{"formula": "In3Ga3P4As2", "sg": "Cm", "xc": "DFT (PBE)", "a [Å]": 13.65, "length of lattice vector b [Å]": 4.112, "c-axis length [Å]": 11.63, "ρ [g/cm^3]": 4.654, "⟨dNN⟩ [Å]": 2.449, "lattice parameter β (conventional cell) [degrees]": 115.3}
{"formula": "WMoSe4", "sg": "P-3m1, no. 164", "case": "+1.5% biaxial strain in the (0001) plane", "xc": "PBE+D3(BJ)", "a [Å]": 3.325, "c-axis length [Å]": 25.34, "ρ [g/cm^3]": 8.153, "⟨dNN⟩ [Å]": 2.539, "shortest bond length from W to its first coordination sphere [Å]": 2.543, "distance from W to its farthest first-shell neighbor [Å]": 2.543}
{"formula": "Mo5B2Si", "sg": "I4/mcm", "case": "at 5 GPa", "xc": "r2SCAN meta-GGA", "a [Å]": 5.997, "c-axis length [Å]": 11.03, "ρ [g/cm^3]": 8.864, "⟨dNN⟩ [Å]": 2.284, "shortest bond length from Si to its first coordination sphere [Å]": 2.552, "distance from Si to its farthest first-shell neighbor [Å]": 2.758, "lab value": "Mo5B2Si (I4/mcm) at ambient pressure: a = 6.027, c = 11.067 Å; Mo5B2Si (T2, tetragonal D8, I4/mcm) at ambient pressure: density 8.8 g/cm³"}
{"formula": "K3BiV2O8", "sg": "P-3m1, no. 164", "xc": "PBE+U", "a [Å]": 6.089, "c-axis length [Å]": 7.763}